| Formula | Symmetry | System | experiment | Functional | Remark | Result |
|---|---|---|---|---|---|---|
| tetragonal strontium manganese iron oxide Sr₂MnFeO₆ | P4/mmm | - | - | SevenNet-l3i5 (machine-learned potential) | - | elastic stiffness coefficient c44 76.84 GPa |
| orthorhombic cadmium zinc tin oxide CdZnSn₄O₁₀ | Amm2 | +2% biaxial (010) strain at constant perpendicular cell length | - | DFT (r2SCAN) | - | mean distance to the closest neighbouring atom 2.053 Å; shortest Cd–neighbor distance in the first coordination shell 2.183 Å; longest Cd bond length in the first coordination shell 2.506 Å |
| Hf2TiSe6 | P-3m1 | on the lattice of Hf2ZrSe6 | - | DFT (PBE) | doubtful: the gap is so narrow that the bands may be crossed or inverted | calculated Eg (direct) 0.190 eV |
| trigonal Sr₃P₂As₄Cl₄ | P3m1 | - | - | DFT-LDA | doubtful | DOS near EF (about ±0.4 eV) 0.430 states/eV per atom |
| Sr3VSbBi2 | Cmce | - | - | DFT (PBE) | - | calculated Eg sampled on the k-grid (possibly larger than the full-zone gap, set to 0 when less than 0.1 eV) 0.00 eV |
| rhombohedral ordered Ge₁.₅Si₁.₅N₄ | R3 | - | - | HSE06@PBE | - | calculated bandgap 4.61 eV |
| orthorhombic cobalt nickel silicide CoNi₃Si₈ | Pmmm | P = 5 GPa | - | DFT (PBE) | doubtful | DOS near EF (about ±0.4 eV) 0.171 states/eV per atom |
| TlGaSSe | P3m1 | - | - | PBEsol0 | doubtful: the step to a band edge, which was taken from another method's bands, may not hold here | calculated Eg (direct) 1.341 eV |
| MnAg | Pm-3m | on the lattice of CdAg | - | DFT (r2SCAN) | - | K0 53 GPa |
| V2Nb3Ta2C7 | R3m | -2% uniaxial strain along [0001] | - | PET-OMat-S (machine-learned potential) | - | volume 10.6 Å³/atom |
| trigonal Ga₂AlAs₂Sb | P3m1 | +0.5% axial strain in the [112̄0] direction | - | DFT (PBEsol) | - | strain energy 0.131 meV atom⁻¹; stress along the uniaxial loading direction (positive for tension) 0.405 GPa |
| orthorhombic BN | Fmm2 | uniaxial strain ∥ [001]: -3%, transverse dimensions constant | BN (hexagonal (layered), P63/mmc): smallest direct gap 6.42 eV (film, 300 K, photocurrent excitation spectroscopy) | DFT (r2SCAN) | - | calculated Eg (direct) 5.335 eV |
| orthorhombic ordered Mg₀.₅Zn₀.₅ | Pmma | - | - | BLYP | - | lowest zone-center optical phonon frequency (negative if imaginary) 101.0 1/cm |
| trigonal Ti₇SiC₈ | P3m1 | - | - | optB88-vdW | - | volume 11.9 Å³/atom |
| CuAu-type NiPt | - | AFM stacking of FM (100) layers | Ni0.5Pt0.5 (alloy, Fm-3m): saturation moment per atom 0.22 μB (average moment per atom) | RPBE | doubtful: the cell isn't fully relaxed | net spin moment 0.00 μ_B/atom |
| YCu2In | Fm-3m | on the lattice of ScCu2In | - | DFT (r2SCAN) | - | DOS near EF (about ±0.2 eV) 0.292 states/eV per atom; average band velocity magnitude at EF 7.329 10⁵ m/s |
| zinc tin oxide ZnSn₃O₄ | - | 2D sheet | - | DFT (r2SCAN) | - | calculated Eg (direct) 3.004 eV |
| trigonal Te | P3121 | - | volume 33.94 Å³/atom (diffraction) | DFT (r2SCAN) | - | volume 36.2 Å³/atom |
| Ni2Ge | Pnma | -3% biaxial strain in the (100) plane | - | DFT-LDA | - | DOS near EF (about ±0.4 eV) 0.435 states/eV per atom |
| rhombohedral strontium calcium platinum oxide SrCaPt₃O₈ | R3m | - | - | HSE06@PBE | - | calculated Eg (direct) 2.738 eV |
| monoclinic In₃PAsSb | Cm | -1.5% axial strain in the [100] direction | - | DFT (r2SCAN) | - | length of lattice vector a 14.29 Å; lattice parameter b 4.382 Å; lattice parameter c 6.200 Å; density ρ 5.394 g cm⁻³; mean distance to the closest neighbouring atom 2.614 Å; shortest P–neighbor distance in the first coordination shell 2.549 Å |
| ZrNiSi2 | Pmn21 | - | - | LDA (VWN) | - | DOS near EF (about ±0.2 eV) 0.293 states/eV per atom |
| Ga₂SeTe₂ | - | 2D sheet, with the lattice vectors of Sc₂SeTe₂ | - | revPBE | - | DOS near EF (about ±0.2 eV) 0.487 states/eV per atom |
| tetragonal bismuth iron oxide BiFeO₃ | P4mm | -0.8% (001) biaxial strain | BiFeO3 (perovskite): saturation moment per atom 0.01 μB (in a saturating field, 5 K, weak ferromagnetism of canted antiferromagnet, epitaxial film, SQUID magnetometry) | rev-vdW-DF2 | - | net spin moment 0.00 μ_B/atom |